First-principles data

At the r2SCAN level, Ti8FeRh3 (P4/mmm) shows a shear modulus μ of 79 GPa and a Young's modulus of elasticity of 200 GPa. At the r2SCAN level, Zr2Pt (I4/mcm) shows a heat of formation of -0.82 eV per atom. At the the study of a defect in HSE06 (in r2SCAN+rVV10's lattice) level, Ba on Rb's site in RbYBr4 (C2/c) shows a defect acceptor ionization energy EA − EV calculated with HSE06 of 4.73 eV, a HSE06 depth of the defect's deepest level from the nearer band edge of 0.83 eV and an impurity donor depth below the bottom of the conduction band with the HSE06 hybrid functional of 0.83 eV. According to r2SCAN, HfTa3N6 (P21/m) has a net magnetization of 0.00 Bohr magnetons per atom. At the HSE06 level, InSbSe3 (Cmc21) shows a calculated band gap of 0.61 eV. In experiments on InSbSe3 (Pnma), the band gap is 0.92 eV (optical measurement). According to r2SCAN, Ho2ZnS4 (Pnma) has a volume of 23.6 A^3/atom. At the r2SCAN level, h-dysprosium manganite shows a noncollinear (NCL) energy gain ΔE vs. the lowest collinear (CL) state of 5.6 meV per magnetic atom, an energy gain of noncollinear order at fixed geometry of 5.6 meV per magnetic atom, a noncoplanar energy gain ΔE vs. the lowest collinear or coplanar spin arrangement of 0.0 meV per magnetic atom, an energy gain ΔE of the lowest spin order identified, collinear or noncollinear, vs. the candidate's own order of 5.6 meV per magnetic atom, a ∠(Si, Sj) for the closest spins that are neither parallel nor antiparallel of 120 degrees and an EFM − E_min (minimum over collinear and non-collinear orders) of 46 meV per magnetic atom. At the r2SCAN level, K2Cd2O3 (P21/c) shows a net magnetization of 0.00 Bohr magnetons per atom. According to the study of doping limits (r2SCAN+rVV10, against HSE06's band edges), CaCd2Sb2 (P-3m1) has an n-type pinning energy below the CBM of 0.15 eV, a Fermi-level limit for hole doping, measured upward from the top of the valence band of -0.73 eV and a lower of the n-type and p-type doping limits of -0.73 eV. According to HSE06, β-dicobalt silicate has a calculated lowest direct bandgap of 3.91 eV, a ρ of 5.05 g/cm3 and an energy above the convex hull of competing phases of 34 meV per atom. Experimentally, it has a density of 5.044 g/cm³ (beta (modified spinel), from unit cell). According to r2SCAN, In12RuV3O28 (Imm2) has a net magnetization of 0.00 Bohr magnetons per atom. At the r2SCAN level, LaPtAl3 (I4mm) shows a K0 of 98 GPa. At the r2SCAN level, the (210) surface of PuSi (Pnma) shows a vacuum work function of 3.50 eV. At the r2SCAN level, Tm3Ir2Si3 (Cmcm) shows a volume of 18.5 A^3/atom. According to HSE06+D3, ytterbium aluminium garnet (Ia-3d) (remark: the magnetic order is undecided) has a net magnetization of 0.00 Bohr magnetons per atom. At the r2SCAN level, gold dioxide (P42/mnm) shows a volume of 11.8 A^3/atom.